DFT results

Calculations on a sheet of HfSSe (space group P3m1) (1 layer) with r2SCAN yield a computed band gap E_g of 1.1 eV.
With PW91, we obtain for chalcopyrite copper gallium diselenide(110) surface (space group I-42d, No. 122) (film thickness 7.9 Å) a computed band gap E_g of 1.2 eV. In experiments on bulk CuGaSe2 (chalcopyrite, I-42d), the band gap is 1.68 eV.
Calculations on the (11-20) surface of Hg2SSe (space group P3m1) (8.5 Å film) with r2SCAN yield a computed band gap E_g of 1.2 eV.
With LDA, we obtain for a sheet of SnSSe (space group P2/m) (2 layers) a computed band gap E_g of 0.6 eV. Experimentally, SnSSe (alloy, P-3m1) has a band gap of 1.59 eV (nanostructure, diffuse reflectance).
Calculations on the (010) surface of monoclinic KO3Cl (space group P21/m) (5.6 Å film) with PBE0@PBE yield a computed band gap E_g of 7.7 eV. When bulk KO3Cl (P21/m) is measured, the band gap is 8.0 eV (reflection and photoemission yield spectra).
With HSE06, we obtain for Ga3AsP2O12 (space group C2, No. 5) a computed band gap E_g of 5.9 eV.
With r2SCAN, we obtain for NiPtGe2(010) surface (space group P2_1/m, No. 11) (film thickness 3.6 Å) a computed band gap E_g of 0.0 eV.
With PBEsol, we obtain for InAlN2 (space group R3m) a computed band gap E_g of 0.8 eV. Measurements on Al0.5In0.5N (alloy, wurtzite, P63mc) find an optical gap of 2.56 eV (film, sputtered on sapphire, degenerate n-type 10^20-10^21 cm-3, Burstein-Moss shifted).
Calculations on HfZrBr7Cl (space group P1) with HSE06@PBE yield a computed band gap E_g of 4.2 eV.
Calculations on ZnMgSe2 (space group R-3m, No. 166) with HSEsol yield a computed band gap E_g of 1.2 eV.
Calculations on Pb2K (space group Fd-3m, No. 227) with r2SCAN yield a computed band gap E_g of 0.0 eV.
With PBE0@PBE, we obtain for cristobalite-type aluminium phosphate(100) surface (space group I-4, No. 82) (film thickness 10.2 Å) a computed band gap E_g of 6.4 eV. In experiments on bulk AlPO4 (phase not stated), the optical gap is 8.1 eV.
Calculations on the (11-20) surface of Sc2CS (space group P3m1) (5.7 Å film) with HSE03 yield a computed band gap E_g of 1.5 eV.
With PBEsol, we obtain for the (11-20) face of TaC (tantalum carbide) (space group P6_3/mmc, No. 194) (film thickness 5.6 Å) a computed band gap E_g of 0.0 eV.
With rev-vdW-DF2, we obtain for a two-dimensional crystal of tellurobismuthite (bismuth telluride) (1-layer slab) a computed band gap E_g of 1.0 eV. In the lab, Bi2Te3 (R-3m) shows a band gap of 0.1 eV (film, 2 layers, Scanning tunnelling spectroscopy).
With PBE, we obtain for Al2NP(11-20) surface (space group P3m1, No. 156) (film thickness 3.5 Å) a computed band gap E_g of 2.6 eV.